Computed values

NiO2 (space group P63mc), -1.5% biaxial strain in the (0001) plane
functional: r2SCAN+D3(BJ)
remark: without LO-TO splitting
highest zone-center phonon: 711 cm-1

SnSeTe (space group P$\bar{3}$m1, No. 164), constrained to the TiSeTe lattice
functional: r2SCAN+rVV10
remark: without LO-TO splitting
highest zone-center phonon: 264 cm-1

NiPtAs$_2$ (space group P$\bar{3}$m1, No. 164)
functional: r²SCAN
remark: without LO-TO splitting
highest zone-center phonon: 247 cm-1

ordered Ba$_{0.5}$Ca$_{0.5}$Mg (space group P4/mmm, No. 123)
functional: HSE
remark: without LO-TO splitting
highest zone-center phonon: 177 cm-1

SrCaAgBi (space group F$\bar{4}$3m, No. 216)
functional: GGA-PBEsol
remark: without LO-TO splitting
highest zone-center phonon: 145 cm-1

LiLa$_2$AuO$_2$Te$_2$ (space group P$\bar{4}$m2, No. 115), ε$_{biax}$ = -0.75% in the (001) plane
functional: r²SCAN
remark: without LO-TO splitting
highest zone-center phonon: 414 cm-1

HfRhCuSi$_2$ (space group I$\bar{4}$m2, No. 119)
functional: GGA-PBEsol
remark: without LO-TO splitting
highest zone-center phonon: 531 cm-1

HgBe$_3$S$_2$Se$_2$ (space group Pmm2, No. 25), ε$_{biax}$ = -0.8% in the (001) plane
functional: r²SCAN
remark: without LO-TO splitting
highest zone-center phonon: 605 cm-1

Zn2Al2Se5 (space group P-3m1)
functional: SevenNet-l3i5+D3(BJ) (machine-learned potential)
remark: without LO-TO splitting
highest zone-center phonon: 456 cm-1

Li2HgSiSe4 (space group I-4)
functional: HSE
remark: without LO-TO splitting
highest zone-center phonon: 417 cm-1

delta′-NbN (space group P63/mmc)
functional: GGA-PBEsol
remark: without LO-TO splitting
highest zone-center phonon: 662 cm-1

Li2CsI3 (space group P-4m2), at 4 GPa
functional: AM05
remark: without LO-TO splitting
highest zone-center phonon: 391 cm-1

ordered In$_{0.6}$Ga$_{0.4}$P$_{0.4}$Sb$_{0.6}$ (space group R3m, No. 160)
functional: r²SCAN
remark: doubtful: differences from other cells or methods may come from unequal k-meshes, smearings or other settings; without LO-TO splitting
highest zone-center phonon: 345 cm-1

TaCoRh$_2$ (space group P4/mmm, No. 123)
functional: MACE-MPA-0 (machine-learned potential)
remark: without LO-TO splitting
highest zone-center phonon: 210 cm-1

hexagonal molybdenum phosphide, ε$_{biax}$ = +1% in the (11$\bar{2}$0) plane
functional: HISS
remark: without LO-TO splitting
highest zone-center phonon: 429 cm-1
lab value: unstrained MoP (P-6m2): highest zone-centre phonon 409 cm⁻¹ (single crystal, Raman at room temperature)

Ca$_3$W$_2$N$_6$ (space group I4/mmm, No. 139), under biaxial strain of -3.6% in the (001) plane, other dimensions fixed
functional: PET-MAD-S 1.6 (machine-learned potential)
remark: without LO-TO splitting
highest zone-center phonon: 914 cm-1